DFT results

- Mo₄Ti₃ [No. 160]: MACE-MPA-0 (machine-learned potential) volume per atom 15.9 Å3/atom
- Cd₄Sr [No. 139]: PET-MAD-S 1.6 (machine-learned potential) (remark: doubtful: it relaxed to a cell whose proportions differ from the given one's by over 8%) G_Hill 10.26 GPa, modulus of elasticity (Hill average) 28.40 GPa, single-crystal elastic constant C11 52.93 GPa, single-crystal elastic constant C12 27.49 GPa, single-crystal elastic constant C13 41.06 GPa, single-crystal elastic constant C33 50.92 GPa
- F₂O₆P₂S [No. 147]: r2SCAN+D3(BJ) heat of formation -1.76 eV per atom
- CoIrSi₂ [No. 31]: mBEEF electronic DOS in a window of about ±0.2 eV centered on the Fermi energy 0.341 states/eV per atom
- IrNaS₂ [No. 164]: hybrid DFT (HSE06) theoretical bandgap energy 2.24 eV
- AlCdCrF₆ [No. 149]: r2SCAN+rVV10 (remark: doubtful: it relaxed to a cell whose proportions differ from the given one's by over 8%) heat of formation -2.43 eV per atom
- Ag₃Ir₂ [No. 166]: DFT-PBEsol volume per atom 15.4 Å3/atom
- ordered MgS₀.₂Se₀.₈ [No. 71]: DFT-PBEsol (remark: doubtful) me* 0.29 m_e
- AgCuHfMgTe₄ [No. 82]: optB86b-vdW (remark: doubtful: it includes the strain energy of another functional's geometry) mixing enthalpy with respect to I4̄2m MgCu₂HfTe₄ and I4̄2m MgAg₂HfTe₄ -2.530 meV atom⁻¹
- HfO₈SiSn₂ [No. 35]: hybrid DFT (HSE06) theoretical bandgap energy 3.89 eV
- elemental silicon [No. 11], external pressure of 4 GPa: DFT-PBEsol (remark: without LO-TO splitting) highest-frequency Γ mode without LO–TO splitting 565 cm⁻¹; vs observed: Si (diamond cubic, Fd-3m) at ambient pressure: highest zone-centre phonon = 520 cm⁻¹ (single crystal, micro-Raman)
- B2PAs [Pmc21], -1.2% biaxial strain in the (001) plane: DFT (r2SCAN) volume per atom 12.3 Å3/atom